First-principles data

hexagonal ScGdO3 in P63/mmc; MACE-MPA-0 (machine-learned potential) (remark: without LO-TO splitting); maximum zone-center phonon frequency (no LO-TO splitting) 625 1/cm; vs observed: ScGdO3 (Pnma): highest zone-centre phonon 669 cm⁻¹ (single crystal, polarized Raman scattering at room temperature)
triclinic Cu2BeSiTeSe3 in P1, P1 site ordering, fraction of unlike pairs = 50%; GGA-PBEsol; D(E) averaged from about 0.4 eV below to about 0.4 eV above E_F 0.255 states/eV per atom; configurational energy relative to the ordered P1 structure containing 67% unlike pairs 101.7 meV atom⁻¹
VMnFeMg in P4/nmm; r2SCAN meta-GGA (remark: doubtful); mass density 5.131 g/cm³; average nearest-neighbor distance 2.617 angstrom
monoclinic ZrSrSbPO8 in Cm; GGA-PBEsol; m_e* 0.83 m_0
tetragonal NiPt5 in P4/mmm, collinear AFM, moments changing sign from one (100) plane to the next; DFT-LDA (remark: doubtful: it includes the strain energy of another functional's geometry); total energy relative to the FM-initialised calculation -33.69 meV per Ni atom
monoclinic Pt3Si in C2/m, under biaxial strain of -3% in the (100) plane, other dimensions fixed; r2SCAN meta-GGA; theoretical VBM–CBM gap 0.00 eV
hexagonal Kr in P63/mmc, ε = +2% along [1-100], all other strain components zero; HSE06+D3; average nearest-neighbor distance 4.288 angstrom; minimum distance from Kr to its nearest neighbors 4.288 angstrom; longest Kr–X distance (X = first-shell neighbor) 4.353 angstrom
AlTa2C MAX phase in P63/mmc; HSE06 hybrid DFT; atomic volume 14.2 Å³ per atom
Y2CrAlO6 in P4/mmm; PBEsol+DMFT (remark: not the ground state); theoretical VBM–CBM gap 1.96 eV
orthorhombic In5Ag8Ni in Amm2, pressurized to 10 GPa; r2SCAN meta-GGA; longest Ni–X distance (X = first-shell neighbor) 3.007 angstrom; ΔV/V_0 -8.573 %
cubic Au3ZrS4 in P-43m; GGA-PBEsol; Poisson's ratio ν_H in the Hill approximation 0.295; polycrystalline longitudinal sound velocity 2.760 km s⁻¹; polycrystalline transverse sound velocity 1.488 km s⁻¹; Θ_D (elastic) 168.6 K
tetragonal GaZn3Au4Ca2 in P-4m2, -3% strain applied along the [110] axis; r2SCAN meta-GGA; average transverse strain 1.089 %
wurtzite InAs in P63mc, -0.8% biaxial strain in the (10-10) plane; r2SCAN meta-GGA; lattice parameter c 7.027 angstrom; mass density 5.583 g/cm³; average nearest-neighbor distance 2.634 angstrom; minimum distance from As to its nearest neighbors 2.634 angstrom; longest As–X distance (X = first-shell neighbor) 2.640 angstrom; relative change in the (10-10) interplanar spacing 0.596 %; vs observed: InAs (P63mc): a = 4.274, c = 7.025 Å (nanostructure, X-ray diffraction); unstrained InAs (sphalerite, F-43m): density 5.66 g/cm³
trigonal Sn4InNi2Au in P-3m1; GGA-PBEsol; atomic volume 20.3 Å³ per atom
Mg2HfPb in P4/mmm; HSE06 hybrid DFT; atomic volume 21.7 Å³ per atom
orthorhombic Co3V2 in Cmcm; AM05; D(E) averaged from about 0.2 eV below to about 0.2 eV above E_F 1.144 states/eV per atom
monoclinic In2Au3Ag3 in C2, biaxially strained by +2% in the (001) plane; r2SCAN meta-GGA; mean biaxial stress (tension positive) 1.386 GPa
monoclinic PbN3Cl in P21/m; r2SCANh; theoretical minimum vertical band gap 3.882 eV; median optical transition energy E_med 6.510 eV
CoPd5 in Cmmm, at 2.5 GPa; BLYP; D(E) averaged from about 0.2 eV below to about 0.2 eV above E_F 1.441 states/eV per atom; spin polarization ratio near the Fermi energy -57.71 %; max. atomic spin moment m_s 2.128 μB
monoclinic Ni2PtTiSi4 in Pm, -2% strain applied along the [001] axis; WC; atomic volume 13.6 Å³ per atom
rhombohedral In3Pd4Hf in R-3m; WC; atomic volume 17.3 Å³ per atom
SrMg4Ag5 in P4/mmm; r2SCAN meta-GGA; elastic constant C44 27.25 GPa; Poisson's ratio ν_H in the Hill approximation 0.327; polycrystalline longitudinal sound velocity 3.795 km s⁻¹; polycrystalline transverse sound velocity 1.923 km s⁻¹; Θ_D (elastic) 235.8 K
tetragonal CuCsBr2 in P4/nmm; HSE06 hybrid DFT; formation energy per atom -1.24 eV per atom
ScAuHg in P4/mmm; PET-OMAD-S (machine-learned potential); VRH shear modulus G 32.35 GPa; Hill Young's modulus E_H 87.79 GPa; elastic constant C11 120.2 GPa; elastic constant C12 101.1 GPa; elastic constant C13 79.44 GPa; elastic constant C33 161.9 GPa
rhombohedral SnS2 in R-3m, +1.2% strain applied along the [1-100] axis; r2SCAN+D3(BJ); strain energy 1.218 meV atom⁻¹; uniaxial stress σ (positive in tension) 1.448 GPa
tetragonal Al5Cu4Mn in P4/mmm, biaxially strained by -2.25% in the (100) plane; r2SCAN meta-GGA; magnetic moment 0.21 Bohr magnetons per atom
rhombohedral PtS2 in R-3m, pressurized to 4 GPa; evGW0@PBEsol; theoretical minimum vertical band gap 1.848 eV
tetragonal YGe3 in I4/mmm; SCAN (remark: doubtful: it includes the strain energy of another functional's geometry); formation energy per atom -0.45 eV per atom
monoclinic SnTi2Ba2O8 in C2/m; LDA+U; atomic volume 14.7 Å³ per atom
CoIrNiAl in Pmmm; r2SCAN meta-GGA (remark: doubtful); formation energy per atom -0.39 eV per atom
monoclinic Sn4In3 in C2/m, constrained to the Au3Sn4 lattice; GGA-PBEsol; average nearest-neighbor distance 2.796 angstrom; mean distance between the indium site and the 8 closest atoms 2.868 angstrom
VSe in P63/mmc, -1.2% biaxial strain in the (10-10) plane; HISS (remark: not the ground state); max. atomic spin moment m_s 2.744 μB